Computed values

Q: What does r2SCAN+D3(BJ) give for the (010) surface of Rb2PdO2 (Cmc21) (11.2 Å film)?
A: The ionization potential is 1.92 eV.

Q: What does r2SCAN give for a neutral Ag vacancy in Au3Ag (Pmm2) (32-atom cell)?
A: The reflectance at 589 nm is 77.77 %, the refractive index at 589 nm is 0.696, the extinction coefficient at 589 nm is 3.106, the refractive index at 193 nm is 1.349 and the extinction coefficient at 193 nm is 1.337.

Q: What does optB88-vdW give for a neutral In vacancy (site 3 of 5) in In2PAs (Pmm2) (32-atom cell)?
A: The largest spin moment on one atom is 0.233 μB.

Task: estimate the HSE06 result for the HfAu5(100) surface (C2/m, #12) (4.4 Å slab).
Answer: theoretical band gap 0.00 eV

Task: estimate the r2SCAN result for the In4GeS3(100) surface (Pmmn, #59) (11.1 Å slab).
Answer: work function 3.78 eV

Q: What does LDA give for the K4CdBi2(11-20) surface (R-3m, #166) (15.2 Å slab)?
A: The electron affinity is 3.12 eV.

Task: estimate the HSE06 result for a (10-11) surface slab of CoPt4 (film thickness ~7 Å, {733}-oriented with respect to the parent cubic axes, Pd in place of the outermost Pt).
Answer: net moment 0.83 μB per atom

Q: What does r2SCAN give for InGa4P2As3 (I-4m2, #119)?
A: The mean electron mass is 0.07 electron masses.

Task: estimate the MACE-MPA-0 (machine-learned potential) result for a neutral Co-on-Ge antisite in Co6BGe2 (P-62m, #189) (27-site supercell, all Δμ = 0 relative to the elemental phases).
Answer: defect formation energy 0.73 eV

Q: What does r2SCAN give for a neutral missing Mg atom (site 2 of 2) in Mg2GeO4 (R-3, #148) (42-site supercell, all Δμ = 0 relative to the elemental phases)?
A: The defect formation energy is 8.97 eV.

Q: What does r2SCAN give for In2Se (P21/m, #11)?
A: The bulk modulus is 38 GPa.

Task: estimate the r2SCAN result for Zr substituting for Hf (site 1 of 2) in Hf5TiN6 (R32, #155) (1 out of 20).
Answer: substitution energy -0.04 eV

Task: estimate the PBEsol result for Ag substituting for Ir in Nb6IrNi (Pm-3, #200) (1 out of 4).
Answer: substitution energy 2.65 eV

Q: What does r2SCAN give for a neutral missing Sr atom in Sr2Rh4BiSb3 (C222, #21) (cell size N_atoms = 30)?
A: The density of states within about 0.4 eV of the Fermi level is 0.666 states/eV per atom.

Task: estimate the PBEsol result for P substituting for N (site 4 of 4) in In5GaN6 (R3, #146) (1 out of 12).
Answer: substitution energy 0.74 eV

Task: estimate the HSE06 result for Bi substituting for Ge (next to 1 Ge, 2 Ir and 1 Rh) in Ca2IrRhGe4 (Amm2, #38) (1 out of 16) (remark: doubtful: it includes the strain energy of another functional's geometry).
Answer: substitution energy 0.63 eV

Q: What does HSE06 give for a neutral missing Y atom (14-fold site) in Y4O (Pm-3m, #221) (supercell size: 35 atoms, chemical potential limit: Y-rich) (remark: doubtful: it includes the strain energy of another functional's geometry)?
A: The defect formation energy is 1.15 eV.

Task: estimate the r2SCAN+rVV10+SOC result for the TiNb4Mo5(110) surface (P4/mmm, #123) (6.8 Å slab) (remark: doubtful).
Answer: density of states within about 0.2 eV of the Fermi level 0.988 states/eV per atom

Task: estimate the r2SCAN result for B substituting for C (site 1 of 2) in Si7C (Cm, #8) (16.7% B substitution).
Answer: lattice constant a 13.69 Å, lattice constant b 3.620 Å, lattice constant c 12.64 Å, mean distance from the doped site to its 4 nearest neighbours 2.099 Å and change in volume per atom 0.495 %

Task: estimate the r2SCAN+rVV10+SOC result for neutral N in an interstitial position in Rh4Cu5 (I4/mmm, #139) (supercell size: 27 atoms, chemical potential limit: Rh-rich).
Answer: defect formation energy 1.05 eV

Task: estimate the r2SCAN result for the ScAuCuGa(110) surface (F-43m, #216) (8.9 Å slab).
Answer: surface energy 1.21 J/m²

Task: estimate the HSE06 result for the Ta3Mo(001) surface (Imma, #74) (9.2 Å slab).
Answer: work function 5.01 eV

Task: estimate the r2SCAN result for a neutral Ta-on-Ti antisite (site 1 of 2) in Ti5TaSb2 (P-4m2) (32-atom cell).
Answer: mean outward shift of the defect site's first shell of neighbours -0.005 Å and largest shift of a host atom 0.031 Å

Task: estimate the r2SCAN+D3(BJ)-ATM result for the (001) surface of Cd2CuP2O8 (P-1) (6.5 Å film).
Answer: largest spin moment on one atom 0.693 μB

Q: What does CHGNet 0.3.0 (machine-learned potential) give for the Ba3MnSb2O6(10-10) surface (P-3m1, #164) (5.0 Å slab)?
A: The surface energy is 0.49 J/m².

Q: What does r2SCAN give for Cs2LiFeCl6 (Fm-3m) (remark: not the ground state)?
A: The energy of formation is -1.83 eV per atom.

Task: estimate the r2SCAN result for a (11-20) surface slab of V3PO7 (about 8 Å thick, orientation given in the ordered crystal's axes, with manganese in place of the outermost vanadium).
Answer: electron affinity 4.27 eV

Q: What does PBEsol give for a (10-10) film of Ti6SnSb2 (about 12 Å thick (on the ordered crystal's own axes))?
A: The density of states within about 0.2 eV of the Fermi level is 1.254 states/eV per atom.

Q: What does MACE-MPA-0 (machine-learned potential) give for AlB2-type HfB2 (P6/mmm)?
A: The volume is 10.0 Å³ per atom.
In the lab, it shows a volume of 9.90 Å³/atom (diffraction).

Q: What does r2SCAN+rVV10 give for a neutral missing Hf atom (site 2 of 2) in ordered Hf0.75Zr0.25O2 (C2/m, #12) (cell size N_atoms = 36)?
A: The net spin moment of the cell is 4 μB and the largest spin moment on one atom is 0.836 μB.

Q: What does HSE06 give for the (001) surface of MnNi2 (I41/amd) (5.4 Å film) (remark: doubtful: it includes the strain energy of another functional's geometry)?
A: The surface energy is 1.42 J/m².

Q: What does PET-OMAD-S (machine-learned potential) give for BaSrSeTe (R3m, #160)?
A: The bulk modulus is 36 GPa.